Relaxed structures from a DFT study of Sn on Si's site in ZrSiO4 (I41/amd)

They can include metastable forms and reference structures, such as a clean host or a free molecule. Learned potentials proposed many of the starting structures, and made any amorphous part.

A periodic cell (O64Si15SnZr16), relaxed in r2SCAN:
96
Lattice="6.6226 -6.6226 5.988 6.6226 6.6226 5.988 -6.6226 -6.6226 5.988" pbc="T T T"
O -1.215 -1.61 2.666
O 1.216 -1.608 2.666
Si 0 -1.643 3.74
Zr 3.358 1.655 3.805
O 3.312 -2.872 4.171
O 3.335 -0.434 4.175
O 0.001 -2.877 4.797
O -0.001 -0.44 4.835
Zr 0 -4.967 5.24
Si 3.315 -1.653 5.239
O -4.529 -4.969 5.647
O 4.529 -4.968 5.647
O -2.091 -4.967 5.682
O 2.091 -4.968 5.682
O 4.557 1.656 5.692
O 2.111 1.655 5.78
O 2.097 -1.656 6.309
O 4.533 -1.634 6.306
Si -3.324 -4.968 6.74
Si 3.324 -4.968 6.74
Zr 0.001 -1.672 6.717
Zr 6.623 -1.607 6.674
Zr 6.623 4.923 6.676
Si 3.352 1.655 6.79
O 6.621 -6.291 6.892
O 6.624 -3.638 6.888
O 0 -6.181 7.142
O 0.001 -3.754 7.142
O 6.623 0.444 7.177
O 6.624 2.87 7.178
O -3.355 -6.184 7.814
O 3.356 -6.184 7.814
O -3.361 -3.753 7.815
O 3.359 -3.753 7.814
O 3.368 0.429 7.847
O 3.368 2.88 7.848
Zr -3.319 -8.27 8.235
Zr 3.319 -8.271 8.234
Si 0.001 -4.968 8.217
Sn 6.625 -4.962 8.235
Zr 3.32 -1.664 8.234
Si 6.623 1.657 8.25
O -1.225 -8.222 8.619
O 1.226 -8.221 8.62
O -1.225 -1.712 8.621
O 1.226 -1.712 8.621
O 5.407 -1.702 8.653
O 7.838 -1.702 8.653
O -1.213 -4.967 9.29
O 1.213 -4.967 9.291
O 5.409 1.655 9.325
O 7.836 1.655 9.325
O 5.296 -4.971 9.577
O 7.951 -4.975 9.579
Si 0 -8.238 9.678
Si 0 -1.696 9.679
Si 6.623 -1.669 9.727
Zr 3.266 -4.968 9.792
Zr 3.327 1.655 9.75
Zr 9.919 1.655 9.751
O 3.311 -9.494 10.159
O 3.291 -7.057 10.162
O 3.289 -2.878 10.162
O 9.956 -2.878 10.162
O 3.312 -0.441 10.159
O 9.935 -0.441 10.159
O 0 -9.479 10.687
O 0.001 -0.455 10.69
O 0 -7.033 10.775
O 0 -2.901 10.776
O 6.624 -2.875 10.819
O 6.623 -0.437 10.786
Zr 0 -11.59 11.114
Si 3.308 -8.276 11.228
Zr 0 -4.966 11.228
Si 3.308 -1.66 11.227
Si 9.938 -1.66 11.228
Zr 6.623 -4.969 11.34
O 2.066 -4.967 11.68
O 4.512 -4.967 11.767
O 2.089 -8.256 12.293
O 4.526 -8.28 12.298
O 2.09 -1.678 12.294
O 4.527 -1.658 12.296
O 8.719 -1.658 12.296
O 11.156 -1.678 12.294
Zr 6.624 -1.641 12.705
Si 3.271 -4.968 12.777
O 6.623 -6.202 13.178
O 6.623 -3.733 13.178
O 3.254 -6.193 13.835
O 3.255 -3.742 13.836
Zr 3.303 -8.287 14.222
Si 6.623 -4.967 14.223
O 5.387 -4.968 15.266
O 7.859 -4.967 15.266

A periodic cell (O64Si15SnZr16, charge +2), relaxed in r2SCAN with forces of up to 0.25 eV/Å left:
96
Lattice="6.6226 -6.6226 5.988 6.6226 6.6226 5.988 -6.6226 -6.6226 5.988" pbc="T T T"
O -1.249 -1.744 2.702
O 1.191 -1.625 2.675
Si -0.021 -1.666 3.765
Zr 3.487 1.585 3.9
O 3.294 -2.911 4.15
O 3.297 -0.481 4.177
O -0.007 -2.903 4.818
O -0.017 -0.482 4.872
Zr 0.012 -4.969 5.235
Si 3.255 -1.698 5.232
O 4.473 -5.057 5.569
O -2.225 -4.962 5.628
O 2.067 -4.964 5.654
O 4.645 1.623 5.725
O 2.185 1.612 5.798
O -4.854 -5.07 6.148
O 2.062 -1.71 6.334
O 4.479 -1.598 6.276
Zr 6.528 -1.505 6.581
Si 3.306 -4.99 6.705
Si -3.323 -5.062 6.784
O 6.229 -3.534 6.833
Zr -0.012 -1.662 6.76
Si 3.421 1.634 6.798
Zr 6.583 4.958 6.818
O -0.019 -6.17 7.115
O -0.009 -3.74 7.147
O 6.721 0.484 7.157
O 6.653 2.914 7.158
O 3.285 -6.208 7.777
O -3.511 -3.8 7.839
O 3.371 -3.769 7.774
O 3.414 2.867 7.843
O -3.178 -6.221 7.879
O 6.204 -5.929 7.89
O 3.396 0.42 7.863
Sn 7.502 -4.275 8.021
Zr -3.314 -8.311 8.223
Zr 3.291 -8.286 8.223
Si 0.054 -4.961 8.205
Zr 3.286 -1.677 8.239
Si 6.654 1.692 8.23
O -1.23 -8.228 8.58
O 1.218 -8.178 8.575
O 7.769 -2.06 8.621
O 5.371 -1.55 8.617
O -1.224 -1.587 8.7
O 1.2 -1.59 8.707
O 5.544 -5.278 9.078
O 1.288 -4.954 9.263
O -1.137 -4.901 9.305
O 5.438 1.652 9.305
O 7.86 1.685 9.3
Si -0.003 -8.173 9.624
Zr 3.377 -5.008 9.649
O 8.076 -5.049 9.636
Si 6.55 -1.717 9.703
Zr 3.368 1.641 9.676
Zr 9.91 1.638 9.682
Si -0.007 -1.558 9.797
O 3.314 -7.097 10.147
O 3.318 -2.879 10.124
O 9.843 -0.471 10.108
O 3.204 -9.551 10.188
O 10.029 -2.9 10.156
O 3.232 -0.409 10.197
O 0.011 -9.412 10.64
O -0.019 -6.971 10.725
O 6.488 -2.96 10.741
O 6.688 -0.479 10.741
O 0.005 -2.808 10.838
O -0.035 -0.359 10.933
Zr -0.151 -11.443 11.098
Si 3.272 -8.311 11.234
Zr 0.113 -4.883 11.199
Si 3.273 -1.669 11.221
Si 9.934 -1.677 11.214
Zr 6.734 -5.035 11.258
O 2.159 -4.962 11.602
O 4.599 -5 11.554
O 4.494 -8.35 12.325
O 2.051 -8.274 12.311
O 4.513 -1.664 12.265
O 8.706 -1.732 12.265
O 2.066 -1.648 12.325
O 11.146 -1.612 12.306
Si 3.391 -4.981 12.659
Zr 6.609 -1.663 12.668
O 6.689 -3.739 13.135
O 6.666 -6.185 13.165
O 3.338 -6.201 13.748
O 3.362 -3.771 13.746
Zr 3.344 -8.261 14.227
Si 6.682 -4.947 14.207
O 5.412 -4.941 15.23
O 7.864 -4.954 15.338

A periodic cell (O64Si15SnZr16, charge +4, atomic moments summing to 1.7 μB), relaxed in r2SCAN with forces of up to 0.30 eV/Å left:
96
Lattice="6.6226 -6.6226 5.988 6.6226 6.6226 5.988 -6.6226 -6.6226 5.988" pbc="T T T"
O 1.181 -1.578 2.626
O -1.232 -1.667 2.662
Si -0.008 -1.639 3.746
Zr 3.437 1.552 3.878
O 3.276 -2.919 4.143
O 3.266 -0.489 4.181
O 0.005 -2.874 4.793
O -0.029 -0.419 4.82
Zr 0.025 -4.958 5.219
Si 3.229 -1.715 5.226
O 4.51 -5.062 5.634
O -2.164 -4.995 5.584
O 2.079 -4.951 5.654
O 2.171 1.635 5.733
O 4.609 1.596 5.707
O -4.776 -5.014 6.168
O 2.044 -1.715 6.33
O 4.456 -1.654 6.276
Zr 6.463 -1.53 6.57
Si 3.293 -4.996 6.724
Si -3.228 -5.108 6.754
Zr -0.004 -1.645 6.751
Si 3.391 1.63 6.779
Zr 6.613 4.822 6.759
O 6.294 -3.655 6.951
O -0.029 -6.161 7.117
O -0.048 -3.724 7.144
O 6.712 0.431 7.143
O 6.645 2.842 7.15
O 3.259 -6.21 7.807
O -3.301 -3.785 7.802
O 3.356 -3.791 7.819
O 3.357 0.412 7.834
O 3.397 2.858 7.823
O -3.139 -6.236 7.872
Sn 7.898 -3.858 7.94
O 5.825 -5.915 8.08
Zr -3.307 -8.324 8.211
Zr 3.274 -8.304 8.222
Si -0.022 -4.95 8.194
Zr 3.276 -1.677 8.247
Si 6.666 1.624 8.231
O -1.235 -8.249 8.59
O 1.212 -8.208 8.595
O 5.384 -1.569 8.608
O 7.823 -1.921 8.665
O -1.179 -1.559 8.713
O 1.223 -1.601 8.707
O 5.452 -5.27 9.056
O -1.192 -4.922 9.313
O 1.2 -4.948 9.277
O 5.445 1.625 9.288
O 7.875 1.648 9.294
O 7.963 -5.037 9.437
Si -0.015 -8.209 9.636
Zr 3.181 -4.99 9.717
Si 6.538 -1.685 9.725
Zr 3.381 1.635 9.654
Zr 9.928 1.648 9.694
Si 0.035 -1.56 9.809
O 3.309 -2.885 10.129
O 9.987 -2.899 10.131
O 9.9 -0.452 10.13
O 3.259 -9.55 10.173
O 3.267 -7.093 10.175
O 3.254 -0.417 10.187
O -0.022 -9.431 10.685
O -0.035 -7.003 10.732
O 6.506 -2.965 10.715
O 0.013 -2.846 10.814
O 6.678 -0.468 10.769
O 0.008 -0.382 10.966
Zr -0.109 -11.464 11.108
Si 3.268 -8.329 11.246
Zr 0.044 -4.933 11.201
Si 3.292 -1.67 11.219
Si 9.94 -1.686 11.214
Zr 6.75 -4.986 11.309
O 4.579 -4.985 11.533
O 2.12 -4.956 11.626
O 2.047 -8.414 12.344
O 4.511 -8.291 12.315
O 2.084 -1.674 12.315
O 4.532 -1.669 12.26
O 8.709 -1.718 12.268
O 11.158 -1.637 12.3
Si 3.393 -4.959 12.656
Zr 6.613 -1.645 12.693
O 6.698 -3.74 13.143
O 6.687 -6.171 13.165
O 3.341 -6.182 13.741
O 3.364 -3.764 13.751
Zr 3.455 -8.17 14.244
Si 6.688 -4.945 14.228
O 5.421 -4.95 15.254
O 7.872 -4.946 15.356

A periodic cell (O64Si15SnZr16, charge -2), relaxed in r2SCAN with forces of up to 0.23 eV/Å left:
96
Lattice="6.6226 -6.6226 5.988 6.6226 6.6226 5.988 -6.6226 -6.6226 5.988" pbc="T T T"
O -1.198 -1.606 2.667
O 1.249 -1.631 2.715
O 1.362 1.236 3.641
Si 0.005 -1.651 3.754
Zr 3.319 1.607 3.833
O 3.396 -0.491 4.149
O 3.358 -2.921 4.229
O -0.005 -2.905 4.793
O -0.089 -0.51 4.901
Zr -0.027 -4.977 5.241
Si 3.324 -1.664 5.256
O 4.383 -5.289 5.535
O -2.116 -4.953 5.681
O 2.03 -4.973 5.692
O -4.559 -4.916 5.675
O 4.55 1.652 5.704
O 2.111 1.677 5.812
O 2.075 -1.658 6.293
O 4.496 -1.47 6.343
O 5.771 -3.641 6.55
Si 3.304 -5.006 6.716
Zr -0.013 -1.681 6.746
Zr 6.606 -1.736 6.679
Zr 6.644 5.106 6.735
Si -3.34 -4.978 6.753
Si 3.359 1.663 6.807
O 6.666 -6.128 7.024
O 6.587 0.451 7.146
O -0.024 -6.19 7.158
O -0.019 -3.761 7.164
O 6.631 2.905 7.187
O -3.297 -6.222 7.788
O 3.33 -6.183 7.836
O 3.318 -3.747 7.75
O -3.324 -3.783 7.861
O 3.336 0.447 7.878
O 3.378 2.897 7.854
Zr -3.29 -8.287 8.245
Zr 3.344 -8.257 8.237
Si 0.014 -4.979 8.246
Sn 6.906 -4.39 8.172
Zr 3.325 -1.661 8.229
Si 6.6 1.662 8.226
O -1.183 -8.287 8.644
O 1.257 -8.162 8.587
O 1.227 -1.683 8.644
O -1.223 -1.704 8.656
O 5.408 -1.691 8.673
O 7.871 -1.447 8.669
O -1.195 -4.988 9.324
O 1.246 -4.964 9.293
O 7.816 1.631 9.314
O 5.387 1.651 9.319
O 5.397 -4.939 9.45
Si 0.067 -8.23 9.683
Zr 3.399 -4.966 9.748
Si 0.006 -1.689 9.716
Si 6.652 -1.644 9.717
Zr 9.886 1.604 9.727
Zr 3.287 1.664 9.766
O 3.303 -2.872 10.147
O 9.919 -0.497 10.108
O 3.324 -9.485 10.152
O 3.319 -7.058 10.187
O 9.914 -2.91 10.178
O 3.314 -0.437 10.183
O 0.244 -9.476 10.659
O -0.009 -0.45 10.742
O 0.009 -7.047 10.792
O 0.019 -2.884 10.805
O 6.725 -2.874 10.787
O 6.577 -0.444 10.819
Zr -0.118 -11.574 11.165
Si 3.308 -8.287 11.241
Zr 0.025 -4.953 11.247
Zr 6.646 -5.032 11.241
Si 3.317 -1.668 11.235
Si 9.948 -1.673 11.223
O 2.1 -4.967 11.664
O 4.541 -4.954 11.723
O 2.096 -8.299 12.317
O 4.517 -8.324 12.323
O 2.105 -1.664 12.31
O 4.544 -1.702 12.296
O 11.168 -1.663 12.291
O 8.739 -1.632 12.296
Si 3.302 -4.963 12.748
Zr 6.642 -1.663 12.701
O 6.602 -6.208 13.176
O 6.644 -3.736 13.155
O 3.31 -6.194 13.802
O 3.269 -3.748 13.824
Zr 3.294 -8.298 14.226
Si 6.625 -4.962 14.211
O 7.855 -4.989 15.258
O 5.378 -4.935 15.254

A periodic cell (O64Si15SnZr16, charge -1, atomic moments summing to 0.8 μB), relaxed in r2SCAN with forces of up to 0.29 eV/Å left:
96
Lattice="6.6226 -6.6226 5.988 6.6226 6.6226 5.988 -6.6226 -6.6226 5.988" pbc="T T T"
O 0.489 0.265 0.761
O -1.197 -1.641 2.622
O 1.238 -1.652 2.679
Si 0.003 -1.638 3.722
Zr 3.246 1.65 3.76
O 3.332 -2.884 4.186
O 3.327 -0.445 4.156
O -0.003 -2.86 4.798
O -0.052 -0.415 4.796
Zr 0.016 -4.961 5.234
Si 3.318 -1.653 5.238
O -4.45 -4.849 5.572
O -2.057 -4.966 5.682
O 2.113 -4.984 5.678
O 4.557 -5.022 5.674
O 4.529 1.644 5.67
O 2.093 1.651 5.742
O 2.086 -1.631 6.289
O 4.529 -1.647 6.316
Zr 6.652 4.914 6.631
Si -3.31 -4.959 6.723
Zr -0.009 -1.652 6.706
Zr 6.62 -1.739 6.718
Si 3.336 -4.966 6.75
Si 3.332 1.651 6.764
O 6.623 -3.753 6.986
O 0.009 -6.175 7.148
O 0.01 -3.75 7.141
O 6.615 0.4 7.179
O 6.632 2.837 7.155
O -3.352 -6.2 7.768
O -3.336 -3.759 7.813
O 3.311 -3.73 7.792
O 3.351 0.432 7.832
O 3.352 2.885 7.816
O 3.353 -6.164 7.854
Zr -3.316 -8.284 8.221
Zr 3.33 -8.264 8.23
Sn 6.333 -5.296 8.233
Si -0.021 -4.961 8.228
Zr 3.31 -1.662 8.234
Si 6.636 1.627 8.234
O -1.219 -8.249 8.634
O 1.234 -8.238 8.647
O -1.242 -1.757 8.594
O 1.211 -1.696 8.604
O 5.394 -1.695 8.691
O 7.836 -1.697 8.65
O -1.248 -4.982 9.282
O 1.192 -4.966 9.304
O 5.419 1.661 9.312
O 7.847 1.656 9.32
O 7.856 -4.953 9.483
Si 0.002 -8.263 9.701
O 5.238 -4.514 9.691
Si -0.022 -1.722 9.653
Si 6.634 -1.662 9.737
Zr 3.344 1.671 9.728
Zr 3.268 -4.94 9.83
Zr 9.941 1.641 9.754
O 3.35 -9.47 10.126
O 3.219 -2.845 10.142
O 3.32 -7.043 10.166
O 9.936 -2.884 10.173
O 9.935 -0.452 10.151
O 3.301 -0.42 10.178
O -0.079 -0.476 10.643
O 0.006 -9.502 10.723
O -0.008 -7.067 10.796
O 0 -2.918 10.759
O 6.632 -0.409 10.778
O 6.723 -2.804 10.888
Zr 0.069 -11.613 11.151
Si 3.313 -8.272 11.22
Zr -0.032 -5.008 11.223
Si 3.315 -1.657 11.227
Si 9.944 -1.657 11.229
Zr 6.605 -4.905 11.297
O 2.056 -4.972 11.69
O 4.502 -5.022 11.807
O 2.088 -8.287 12.28
O 4.52 -8.282 12.296
O 2.121 -1.771 12.303
O 4.552 -1.663 12.277
O 8.743 -1.62 12.321
O 11.171 -1.649 12.286
Zr 6.64 -1.627 12.723
Si 3.253 -4.987 12.794
O 6.619 -6.201 13.165
O 6.63 -3.729 13.183
O 3.224 -6.214 13.847
O 3.27 -3.761 13.851
Zr 3.291 -8.303 14.22
Si 6.62 -4.975 14.219
O 5.392 -4.97 15.271
O 7.865 -4.976 15.257

A periodic cell (O64Si15SnZr16, charge +3, atomic moments summing to 0.9 μB), relaxed in r2SCAN with forces of up to 0.39 eV/Å left:
96
Lattice="6.6226 -6.6226 5.988 6.6226 6.6226 5.988 -6.6226 -6.6226 5.988" pbc="T T T"
O 1.183 -1.569 2.634
O -1.227 -1.675 2.66
Si -0.013 -1.643 3.746
Zr 3.468 1.561 3.906
O 3.28 -2.917 4.142
O 3.289 -0.49 4.18
O 0.003 -2.888 4.786
O -0.023 -0.455 4.851
Zr 0.026 -4.961 5.226
Si 3.245 -1.712 5.229
O 4.496 -5.068 5.594
O -2.203 -4.975 5.606
O 2.08 -4.959 5.659
O 4.636 1.607 5.722
O 2.183 1.622 5.773
O -4.837 -5.07 6.181
O 2.057 -1.717 6.332
O 4.473 -1.634 6.272
Zr 6.499 -1.522 6.569
Si 3.312 -4.997 6.719
Zr -0.007 -1.652 6.745
Si -3.281 -5.093 6.769
Si 3.41 1.631 6.791
Zr 6.603 4.862 6.77
O 6.255 -3.591 6.866
O -0.028 -6.165 7.109
O -0.032 -3.733 7.136
O 6.658 2.866 7.149
O 6.722 0.447 7.15
O 3.271 -6.207 7.799
O -3.436 -3.797 7.818
O 3.378 -3.781 7.798
O 3.385 0.413 7.849
O 3.416 2.864 7.833
O -3.157 -6.23 7.88
Sn 7.712 -4.067 7.993
O 5.987 -5.703 8.085
Zr -3.309 -8.319 8.216
Zr 3.29 -8.284 8.218
Si 0.012 -4.955 8.193
Zr 3.284 -1.685 8.239
Si 6.665 1.648 8.229
O -1.231 -8.241 8.579
O 1.218 -8.192 8.578
O 7.795 -2.024 8.633
O 5.383 -1.564 8.608
O -1.205 -1.577 8.698
O 1.211 -1.598 8.701
O 5.457 -5.258 9.232
O 1.235 -4.952 9.265
O -1.17 -4.91 9.302
O 5.445 1.637 9.293
O 7.869 1.663 9.298
Si -0.006 -8.192 9.621
O 8.036 -5.06 9.573
Zr 3.265 -5.003 9.693
Si 6.548 -1.702 9.709
Zr 3.382 1.636 9.659
Zr 9.917 1.637 9.694
Si 0.011 -1.565 9.793
O 3.312 -2.882 10.125
O 10.013 -2.905 10.141
O 9.865 -0.468 10.113
O 3.234 -9.554 10.176
O 3.287 -7.1 10.16
O 3.243 -0.411 10.191
O 0 -9.423 10.653
O -0.03 -6.99 10.723
O 6.506 -2.952 10.736
O 6.691 -0.468 10.741
O 0.007 -2.834 10.817
O -0.014 -0.378 10.942
Zr -0.131 -11.455 11.085
Si 3.269 -8.323 11.236
Zr 0.08 -4.916 11.19
Si 3.286 -1.669 11.216
Si 9.938 -1.685 11.21
Zr 6.735 -5.006 11.274
O 2.134 -4.965 11.615
O 4.581 -4.993 11.564
O 2.046 -8.335 12.319
O 4.5 -8.329 12.319
O 2.077 -1.668 12.313
O 4.524 -1.666 12.261
O 8.712 -1.726 12.265
O 11.156 -1.626 12.294
Si 3.381 -4.975 12.666
Zr 6.615 -1.654 12.672
O 6.695 -3.738 13.137
O 6.676 -6.181 13.161
O 3.328 -6.197 13.751
O 3.351 -3.772 13.754
Zr 3.395 -8.222 14.23
Si 6.687 -4.948 14.207
O 5.417 -4.948 15.232
O 7.868 -4.954 15.341

A periodic cell (O168Si41SnZr42), relaxed in r2SCAN with forces of up to 0.14 eV/Å left:
252
Lattice="-13.2452 0 5.988 -6.6226 -13.2452 0 3.3113 3.3113 14.9701" pbc="T T T"
O -4.529 -8.249 0.309
Si -3.309 -4.966 0.747
O -6.628 -12.918 0.902
O -6.626 -10.259 0.899
O -9.896 -12.805 1.829
O -3.313 -6.187 1.82
O -3.306 -3.746 1.82
Sn -6.629 -11.587 2.243
Si -6.62 -4.95 2.245
Zr -3.301 -1.65 2.247
O -7.838 -8.317 2.661
O -5.408 -8.316 2.66
O -5.394 -1.647 2.672
O -1.213 -1.618 2.663
O -12.05 -11.588 3.325
O -7.839 -4.959 3.317
O -5.401 -4.956 3.315
O -7.954 -11.591 3.591
Si -6.623 -8.287 3.74
Zr -9.931 -4.97 3.74
Zr -3.31 -4.965 3.739
Si -6.614 -1.651 3.745
Zr -9.989 -11.588 3.817
O -9.961 -9.495 4.182
O -9.924 -7.059 4.17
O -3.323 -7.057 4.166
O -9.918 -2.879 4.16
O -3.3 -2.874 4.167
O -3.337 -0.436 4.181
O -13.249 -9.509 4.817
O -6.624 -9.492 4.838
O -13.243 -7.073 4.814
O -6.623 -7.057 4.802
O -6.617 -2.873 4.813
O -6.622 -0.434 4.819
O 0 -0.442 4.84
Si -9.939 -8.274 5.248
Zr -13.243 -4.995 5.234
Zr -6.623 -4.965 5.233
Si -9.928 -1.659 5.233
Si -3.313 -1.658 5.246
Zr -13.269 -11.594 5.253
Zr -6.625 -11.59 5.364
O -17.779 -11.591 5.64
O -15.346 -11.591 5.678
O -11.186 -11.587 5.699
O -11.154 -4.971 5.663
O -8.715 -4.964 5.663
O -4.533 -4.961 5.658
O -2.09 -4.962 5.658
O -8.74 -11.585 5.779
O -15.338 -8.291 6.31
O -11.158 -8.269 6.321
O -8.719 -8.279 6.321
O -4.529 -8.281 6.316
O -11.149 -1.682 6.298
O -4.533 -1.663 6.318
O -2.094 -1.651 6.319
O -8.712 -1.646 6.31
Si -16.577 -11.59 6.739
Zr -13.248 -8.29 6.74
Zr -6.627 -8.272 6.738
Si -9.935 -4.964 6.736
Si -3.311 -4.962 6.727
Zr -13.241 -1.709 6.667
Zr -6.623 -1.657 6.74
Si -9.98 -11.584 6.792
O -13.25 -10.373 7.172
O -6.627 -10.361 7.204
O -13.247 -6.205 7.161
O -6.629 -6.186 7.151
O -13.244 -3.772 7.158
O -6.631 -3.747 7.154
O -6.627 0.433 7.172
O -0.003 0.429 7.205
O -16.605 -10.374 7.817
O -9.935 -6.182 7.81
O -3.311 -6.182 7.795
O -9.937 -3.743 7.808
O -3.312 -3.743 7.801
O -9.979 0.441 7.817
O -9.981 -10.36 7.854
O -3.358 0.436 7.851
Si -13.238 -11.593 8.243
Zr -16.564 -8.283 8.231
Zr -9.939 -8.271 8.244
Zr -3.31 -8.275 8.228
Si -13.246 -4.986 8.233
Si -6.63 -4.966 8.224
Zr -9.939 -1.65 8.233
Zr -3.314 -1.649 8.24
Si 0 1.657 8.267
O -12.029 -1.617 8.649
O -14.471 -8.286 8.66
O -12.031 -8.279 8.665
O -7.846 -8.271 8.66
O -5.404 -8.272 8.657
O -7.847 -1.654 8.657
O -5.408 -1.657 8.66
O -1.218 -1.659 8.659
O -14.453 -11.591 9.315
O -12.026 -11.589 9.323
O -14.465 -4.979 9.303
O -12.027 -4.979 9.305
O -7.846 -4.966 9.299
O -5.408 -4.967 9.289
O -1.225 1.656 9.325
O 1.23 1.657 9.314
O -18.545 -11.592 9.576
Si -13.253 -8.282 9.734
Si -6.624 -8.277 9.729
Zr -9.936 -4.962 9.729
Zr -3.311 -4.951 9.703
Si -6.628 -1.652 9.73
Si 0.002 -1.655 9.73
Si -13.243 -1.647 9.73
Zr -16.509 -11.59 9.803
Zr -9.937 -11.583 9.755
O -3.313 -7.047 10.132
O -3.312 -2.86 10.141
O -16.533 -9.496 10.167
O -9.931 -9.489 10.171
O -9.936 -7.052 10.159
O -9.944 -2.875 10.156
O -9.907 -0.439 10.168
O -3.308 -0.427 10.165
O -13.247 -9.499 10.81
O -6.627 -9.497 10.802
O -13.252 -7.061 10.803
O -6.628 -7.056 10.799
O -13.244 -2.877 10.79
O -6.631 -2.873 10.8
O -6.624 -0.435 10.805
O 0.001 -0.437 10.802
Si -16.555 -8.273 11.229
Si -9.935 -8.268 11.235
Si -3.316 -8.272 11.19
Zr -13.245 -4.969 11.221
Zr -6.625 -4.963 11.216
Si -9.93 -1.659 11.234
Si -3.309 -1.65 11.226
Zr -6.605 1.655 11.238
Zr 0.005 1.654 11.23
O -8.716 -4.965 11.647
O -4.536 -4.915 11.604
O -2.085 -4.916 11.605
O -15.307 -11.594 11.682
O -11.155 -4.966 11.651
O -4.523 1.663 11.664
O -2.085 1.664 11.664
O -17.754 -11.594 11.766
O -15.337 -8.267 12.303
O -11.154 -8.269 12.306
O -8.714 -8.268 12.307
O -4.542 -8.272 12.255
O -11.149 -1.655 12.307
O -8.711 -1.666 12.306
O -4.53 -1.647 12.296
O -2.088 -1.65 12.296
Zr -13.244 -8.278 12.727
Zr -6.631 -8.276 12.721
Si -9.933 -4.968 12.721
Si -3.311 -4.92 12.666
Zr -13.244 -1.661 12.727
Zr -6.619 -1.657 12.725
Zr 0.003 -1.658 12.719
Si -3.302 1.667 12.733
Si -9.888 1.651 12.774
O -6.614 -10.372 13.145
O -13.237 -6.186 13.142
O -6.619 -6.183 13.14
O -13.239 -3.747 13.14
O -6.629 -3.747 13.139
O -0.004 0.434 13.145
O -13.226 -10.369 13.156
O -6.603 0.434 13.155
O -3.312 -6.161 13.678
O -16.504 -10.367 13.83
O -9.927 -10.359 13.802
O -9.931 -6.187 13.795
O -9.931 -3.752 13.796
O -3.31 -3.716 13.763
O -9.882 0.425 13.834
O -3.303 0.445 13.8
Zr -3.316 -8.277 14.098
Zr -9.936 -8.273 14.227
Si -13.238 -4.967 14.213
Si -6.625 -4.964 14.214
Zr -9.928 -1.667 14.229
Zr -3.307 -1.633 14.215
Si -6.603 1.655 14.224
Si 0.002 1.653 14.217
O -14.464 -8.274 14.643
O -12.024 -8.275 14.647
O -5.411 -8.277 14.622
O -12.023 -1.662 14.647
O -7.833 -1.669 14.648
O -5.395 -1.658 14.645
O -1.216 -1.65 14.644
O -7.845 -8.276 14.659
O -14.46 -4.965 15.277
O -12.021 -4.966 15.288
O -7.841 -4.979 15.291
O -5.404 -4.941 15.279
O 1.223 1.627 15.282
O -7.819 1.653 15.297
O -5.385 1.655 15.297
O -1.214 1.668 15.294
Zr -3.311 -4.912 15.643
Si -13.246 -8.278 15.716
Si -6.615 -8.278 15.72
Zr -9.93 -4.972 15.717
Si -6.613 -1.664 15.719
Zr -9.915 1.64 15.719
Zr -3.3 1.666 15.723
O -16.558 -9.503 16.132
O -9.943 -9.494 16.149
O -9.945 -7.058 16.147
O -9.929 -2.891 16.142
O -3.308 -2.851 16.138
O -9.929 -0.459 16.142
O -3.307 -0.419 16.145
O -13.243 -9.498 16.787
O -13.246 -7.057 16.786
O -6.583 -7.063 16.8
O -13.24 -2.876 16.787
O -6.613 -2.883 16.792
O -6.612 -0.443 16.789
Si -9.951 -8.276 17.22
Zr -13.241 -4.965 17.205
Zr -6.616 -4.974 17.216
Si -9.93 -1.673 17.215
Zr -6.608 1.651 17.209
O -11.15 -4.975 17.638
O -8.71 -4.978 17.641
O -11.151 1.603 17.608
O -8.699 1.603 17.605
O -4.52 1.661 17.642
O -15.335 -8.272 18.241
O -11.17 -8.278 18.292
O -11.151 -1.676 18.286
O -8.709 -1.679 18.285
Zr -13.251 -8.278 18.708
Si -9.931 -4.981 18.71
Si -9.925 1.606 18.665
O -13.251 -6.184 19.129
O -13.234 -3.747 19.128
O -6.624 2.872 19.13
O -9.928 2.851 19.671
O -9.926 0.401 19.758
Si -13.242 -4.965 20.202
O -12.023 -1.662 20.633
